LDA run on trigonal Ga₂YLaO₆ (P3̄m1) (remark: doubtful: it includes the strain energy of another functional's geometry) finished: E_form = -2.93 eV atom⁻¹
GGA-PBE run on rhombohedral ordered MgSn₀.₅Si₀.₅O₃ (R3), under uniaxial strain of +3.6% in the [0001] direction, other dimensions fixed finished: E_strain = 9.544 meV atom⁻¹, uniaxial stress (tension positive) = 8.389 GPa
LDA run on rhombohedral Al₅Ni₂ (R3̄m), -0.8% equibiaxial strain in (0001) finished: density of states within about 0.2 eV of the Fermi energy = 0.378 states/eV per atom, E_strain = 1.203 meV atom⁻¹, mean biaxial stress (tension positive) = -1.732 GPa
PBE+D3(BJ) run on monoclinic SnTaSe₄ (P2/m), with the lattice vectors of TaSnS₄ finished: avg. NN distance rNN = 2.582 angstrom, average distance from the Se site to its 3 nearest neighbors = 2.630 angstrom
r2SCAN+rVV10 run on orthorhombic ordered AgGa₀.₅Al₀.₅S₂ (Aem2) finished: E_form = -0.75 eV atom⁻¹
MEAM (force field) run on trigonal NiCoFe (P3m1), under uniaxial strain of +3% in the [0001] direction finished: E_strain = 7.781 meV atom⁻¹, uniaxial stress (tension positive) = 7.335 GPa
RPBE run on rock-salt AgCl (Fm-3m) finished: theoretical band gap = 1.16 eV [experiment: band gap 3.0 eV]
GGA-PBEsol run on tetragonal Co₂LaAs₂ (I4/mmm), +1.5% equibiaxial strain in (001) finished: a-axis length = 4.087 angstrom, cell length c = 10.03 angstrom, ρ = 8.058 g/cm3, avg. NN distance rNN = 2.508 angstrom, distance from arsenic to the closest atom in its first coordination shell = 2.335 angstrom, longest center-to-vertex distance in the As coordination polyhedron = 2.335 angstrom [experiment: unstrained Co2LaAs2 (I4/mmm): a = 4.044, c = 10.52 Å (298 K, diffraction)]
LDA run on trigonal Al₃AsP₂ (P3m1) finished: second-order elastic constant C13 = 42.85 GPa, second-order elastic constant C33 = 165.3 GPa, second-order elastic constant C44 = 41.39 GPa, isotropic Poisson ratio (VRH) = 0.263, empirically predicted hardness HV = 7.106 GPa, aggregate compressional wave velocity VP = 7.099 km s⁻¹
r²SCAN run on trigonal Pd₂Co₅Ni (P3m1), ε_biax = +3% in the (0001) plane, all other strains zero finished: theoretical band gap = 0.00 eV
optB86b-vdW run on SnZnSe2 (R3m) finished: theoretical lowest direct bandgap = 0.768 eV
PBE0@PBE run on orthorhombic ordered Sn₀.₂₅Ge₀.₂₅Si₀.₅O₂ (Pmmm), [100]–[001] shear strain: +1.5% finished: theoretical band gap = 4.40 eV